Calculated properties

revPBE predicts that B3 Cr5 (space group I4/mcm, No. 140) has a volume per atom of 9 Å³/atom. When it is measured, the volume is 9.18 Å³/atom (diffraction).

r²SCAN+D4 gives K1 P3 Si2 (space group C2/c, No. 15) a unit-cell parameter a of 10.133 Å, a unit-cell parameter b of 10.131 Å, a unit-cell parameter c of 21.022 Å and an angle between the a and c axes of 96.92 degrees.

HSE06+D3 gives witherite (BaCO3) (space group Pnma) a unit-cell parameter a of 6.332 Å, a unit-cell parameter b of 5.293 Å and a unit-cell parameter c of 8.865 Å. In the lab, it shows a = 6.434, b = 5.316, c = 8.906 Å (diffraction, on the paper's own axes).

HSEsol gives 3C-aluminum nitride a computed VBM–CBM gap of 4.5 eV. As measured, AlN (F-43m) has a band gap of 5.34 eV (zinc blende, indirect).

r²SCAN0 predicts that rock-salt titanium mononitride (remark: perhaps far from converged in the k-mesh) has a shear modulus (isotropic average) of 217 GPa, a polycrystalline Young's modulus E of 532 GPa, an isotropic transverse contraction ratio of 0.226, an elastic stiffness constant C11 of 677 GPa, an elastic stiffness constant C12 of 147 GPa and an elastic stiffness constant C13 of 147 GPa. Experimentally, it has a shear modulus of 192 GPa (cubic), a Young's modulus of 450 GPa (298 K), a Poisson's ratio of 0.22, a C11 of 631 GPa (cubic) and a C12 of 165 GPa (cubic).

B3LYP gives BaSm2CuO5 (space group Pnma) (remark: 4f levels left out) a computed VBM–CBM gap of 3.5 eV.

r²SCAN+rVV10 predicts that 2H-tungsten diselenide (remark: the highest polar mode's) has a Γ-point TO mode frequency of 308 cm-1.

PBE+D3 predicts that Cl1 Nb1 O8 Pb2 Se2 (space group P2₁, No. 4) (remark: D3 may have made this false) has a volume per atom of 17 Å³/atom. Measurements on it find a volume of 16.40 Å³/atom (293 K, diffraction).

vdW-DF3-opt2 gives chalcopyrite copper aluminium diselenide a unit-cell parameter a of 5.611 Å and a unit-cell parameter c of 11.084 Å. As measured, CuAlSe2 (I-42d) has a = 5.6, c = 10.91 Å (chalcopyrite).

rVV10 predicts that Sr2PbO4-type cadmium orthostannate has a computed VBM–CBM gap of 0.2 eV.

LAK predicts that zircon erbium orthovanadate has a unit-cell parameter a of 7.094 Å and a unit-cell parameter c of 6.295 Å. In experiments on it, a = 7.06, c = 6.24 Å (ZrSiO4 type).

BLYP gives Ca1 Cu1 O7 P2 (space group P2₁/c, No. 14) a spin magnetic moment μ_S on the copper atom of 0.64 μ_B.

PBEsol gives Cs2 P2 Se6 Sn1 (space group P2₁/c, No. 14) a computed minimum vertical gap between the valence and conduction bands of 1.69 eV. Experiment gives it a band gap of 2.06 eV (monoclinic).

PBE predicts that alpha-P4S3 (space group Pnma) (remark: it relaxed far from the starting structure) has a heat of formation of -0.2 eV per atom. As measured, P4S3 (Pnma) has a formation enthalpy of -0.229 eV/atom (298 K, relative to red phosphorus).

r²SCAN+D4 predicts that P12 Pr1 Ru4 (space group Im3̄, No. 204) has a shear modulus (isotropic average) of 113 GPa, a polycrystalline Young's modulus E of 279 GPa, an isotropic transverse contraction ratio of 0.240, an elastic stiffness constant C11 of 326 GPa, an elastic stiffness constant C12 of 105 GPa and an elastic stiffness constant C13 of 105 GPa.

MACE-MPA-0 (a learned potential that was trained on PBE), at its own relaxed structure and not DFT's predicts that B2 NiGa (space group Pm-3m) has a volume per atom of 12 Å³/atom. In experiments on it, the volume is 12.09 Å³/atom (diffraction).

r²SCANh gives scacchite (manganese chloride) (space group R3̄m, No. 166) a spin magnetic moment μ_S on the manganese atom of 4.50 μ_B.

B3LYP gives wurtzite-derived Zn₂PN₃ (with r2SCAN cell and atomic positions) a computed VBM–CBM gap of 4.6 eV. Experiment gives it a band gap of 4.2 eV (powder, N K-edge X-ray emission and absorption spectroscopy).

HSEsol predicts that tetragonal terbium orthophosphate has an elastic stiffness constant C33 of 397 GPa, an elastic stiffness constant C44 of 76.4 GPa and an elastic stiffness constant C66 of 16.6 GPa.

optB88-vdW gives Ru2 Si1 V1 (space group Fm3̄m, No. 225) a volume per atom of 13 Å³/atom.

HSE06+D3 predicts that disodium oxide (Na₂O) (space group Fm3̄m, No. 225) has a heat of formation of -1.4 eV per atom. In experiments on it, the formation enthalpy is -414.8 kJ/mol (298 K).

r²SCAN+rVV10 gives half-Heusler TiNiSb a unit-cell parameter a of 5.892 Å. Experiment gives TiNiSb (F-43m) a = 5.878 Å (diffraction).

PBE gives potassium iodide (KI) (space group Fm3̄m, No. 225) a longitudinal sound velocity of 2.47 km s⁻¹, a transverse elastic wave velocity of 1.38 km s⁻¹ and a θ_D of 124 K. Measurements on it find a longitudinal speed of sound of 2.498 km/s (rock salt, single crystal, 300 K, Hill average of single-crystal constants, ultrasonic pulse), a transverse speed of sound of 1.371 km/s (NaCl structure, polycrystal, derived from elastic constants and density, VRH average) and a Debye temperature of 131 K (single crystal).

HSEsol gives rutile TiO2 (space group P42/mnm) a computed VBM–CBM gap of 3.4 eV. In the lab, it shows a band gap of 3.0 eV (rutile).

r²SCAN+rVV10 gives half-Heusler LuPtBi a longitudinal sound velocity of 3.58 km s⁻¹, a transverse elastic wave velocity of 1.90 km s⁻¹ and a θ_D of 219 K. Experimentally, it has a Debye temperature of 190 K (cubic half-Heusler, calorimetric, specific heat).

HSEsol gives Ba5 O15 Ta4 (space group P3̄m1, No. 164) (remark: of the electrons alone, at long wavelengths) a refractive index n of 2.06 and a birefringence magnitude of 0.101.

BEEF-vdW gives CoP3 (space group Im-3) an elastic stiffness constant C33 of 300 GPa, an elastic stiffness constant C44 of 110 GPa and an elastic stiffness constant C66 of 110 GPa.

vdW-DF3-opt2 predicts that hcp magnesium metal (remark: the same as without the splitting, since it has no polar mode) has an ω_max(Γ) with LO-TO splitting of 244 cm-1.

revTPSS gives wurtz-stannite Cu₂CdSiS₄ a volume per atom of 19 Å³/atom. In experiments on it, the volume is 19.24 Å³/atom (diffraction).

BLYP gives rock-salt quicklime an ω_max(Γ) with LO-TO splitting of 532 cm-1 and a zone-center LO phonon frequency of 532 cm-1. As measured, it has a zone-centre LO phonon of 587 cm⁻¹ (NaCl type, infrared reflection analysis).

LAK gives NiPS3 (space group C2/m) a volume per atom of 20 Å³/atom.

r²SCAN0 gives andradite garnet Ca₃Fe₂Si₃O₁₂ a shear modulus (isotropic average) of 94.9 GPa, a polycrystalline Young's modulus E of 239 GPa, an isotropic transverse contraction ratio of 0.259, an elastic stiffness constant C11 of 306 GPa, an elastic stiffness constant C12 of 94.9 GPa and an elastic stiffness constant C13 of 94.9 GPa. Experimentally, it has a shear modulus of 90 GPa (andradite garnet), a C11 of 289 GPa (andradite, garnet, single crystal, 298 K, 96 mol% andradite) and a C12 of 92 GPa (andradite, garnet, single crystal, 298 K, 96 mol% andradite).